Simulation summary

Calculations on TiNbCSe (Pnma) with PBE yield a net moment of 0.00 μB/atom.
Calculations on KAs4O6F (P6mm) with r2SCAN+rVV10 yield a net moment of 0.00 μB/atom.
Calculations on NaTi2Cl6 (C2/m) with r2SCAN+U+rVV10 (remark: the magnetic order is undecided) yield a net moment of 0.33 μB/atom.
With PBE+U, we obtain for FeVO4 (F-43m) a net moment of 0.00 μB/atom.
Calculations on CsAuF4 (Immm) with HSE06 yield a net moment of 0.00 μB/atom.
Calculations on Pt5InAs (P4/mmm) with PBE yield a net moment of 0.00 μB/atom.
Calculations on CsSO3F (R3m) with HSE06 yield a net moment of 0.00 μB/atom.
Calculations on Na2PdCl4 (P4/ncc) with r2SCAN yield a net moment of 0.00 μB/atom.
With PBE, we obtain for Y6FeTe2 (P-62m) a net moment of 0.06 μB/atom.
With PBE, we obtain for Cs2TlBiF6 (Fm-3m) a net moment of 0.00 μB/atom.
Calculations on HgZn3CrCl8 (C2) with r2SCAN+U yield a net moment of 0.00 μB/atom.
With r2SCAN+U, we obtain for MnPd3O6 (Cmmm) a net moment of 0.00 μB/atom.
With r2SCAN+U, we obtain for K2ZnCoF6 (P4/mmm) a net moment of 0.00 μB/atom.
Calculations on MnPd2As (I4/mmm) with r2SCAN yield a net moment of 1.02 μB/atom.
In experiments on La2CoMnO6 (P21/c), the saturation moment per atom is 0.568 μB (powder, 5 K, vibrating-sample magnetometry at 5 T). Calculations on La2CoMnO6 (P21/c) with PBE yield a net moment of 0.60 μB/atom.
Calculations on MnHPO3 (R-3) with r2SCAN+U yield a net moment of 0.00 μB/atom.